First-principles data

According to bond-order (force field), tetragonal CdZnTe2 [No. 115] (-1.5% [100] uniaxial strain) has a lowest Γ-point phonon frequency excluding acoustic modes (imaginary reported as negative) of 88.30 1/cm.
According to PET-MAD-S 1.6 (machine-learned potential), cubic perovskite rubidium magnesium fluoride [No. 221] (remark: without LO-TO splitting) has a highest optical phonon frequency at Γ of 409 1/cm.
According to LDA, In3AsSb2 [Cc] (P1 order with 56% unlike pairs) (remark: doubtful: it includes the strain energy of another functional's geometry) has an energy relative to the Imm2 ordering of -1.390 meV/atom.
At the r²SCAN level, tetragonal Nb2MoO6 [No. 136] (-0.75% [001] uniaxial strain) shows an avg. transverse strain εT of 0.226 %.
According to r²SCAN, orthorhombic cobalt monosilicide [No. 59] has a magnetic moment of 0.31 μ_B/atom.
At the PBE level, fcc copper shows a density ρ of 8.909 g/cm³, a mean nearest-neighbour distance of 2.559 angstrom, a unit-cell edge length a of 3.618 angstrom and a mean Cu-site bond distance (CN = 12) of 2.559 angstrom. As measured, it has a density of 8.95 g/cm³ (300 K) and a = 3.6 Å (fcc, 293 K).
According to HSE06, CsAsF6 [R-3] has a calculated lowest direct band-gap energy E_dir of 7.855 eV.
According to r²SCAN, ZnHgSTe [Pmm2] has a lowest Γ-point phonon frequency excluding acoustic modes (imaginary reported as negative) of 31.41 1/cm.
According to LDA, cubic Pb2SSe [No. 227] (remark: doubtful: it includes the strain energy of another functional's geometry) has an energy relative to the Pmm2 ordering of -13.18 meV/atom.
According to MACE-MPA-0 (machine-learned potential), rhombohedral Ag3Cu3Sn2 [No. 166] has an elastic stiffness c11 of 113.9 GPa, an elastic stiffness c12 of 85.64 GPa, an elastic stiffness c13 of 53.80 GPa, an elastic stiffness c33 of 124.7 GPa and an elastic stiffness c44 of 7.18 GPa.
According to PBEsol+D3(BJ), trigonal Na2LiF3 [No. 164] ((0001) in-plane biaxial strain of +1%) (remark: without LO-TO splitting) has a highest optical phonon frequency at Γ of 528 1/cm.
According to BLYP, cubic zirconium nitride has a bulk elastic modulus of 230 GPa. Measurements on it find a bulk modulus of 216 GPa (single crystal, from measured single-crystal elastic constants).
According to B3LYP, monoclinic SiGe [No. 11] has a calculated band gap Eg of 1.74 eV. When Si0.5Ge0.5 (alloy, amorphous) is measured, the optical gap is 1.43 eV (film, hydrogenated a-Si,Ge:H, about 50 at.% Ge, magnetron sputtered, Tauc plot).
At the SCAN level, trigonal Mg2STe [No. 156] ((11-20) in-plane biaxial strain of +2%) shows a calculated band gap Eg of 1.83 eV.
According to PBEsol, trigonal PbHf3C3Sn [No. 156] (at a pressure of 6 GPa) has an average DOS within approximately ±0.2 eV of the Fermi level of 0.225 states/eV per atom.
According to PBEsol, monoclinic YSc2AlN4 [No. 6] has a density ρ of 4.054 g/cm³, a mean nearest-neighbour distance of 2.026 angstrom, a unit-cell edge length a of 4.728 angstrom, a b-axis length of 3.548 angstrom, a c-axis length of 6.392 angstrom and a conventional-cell β of 90.13 degrees.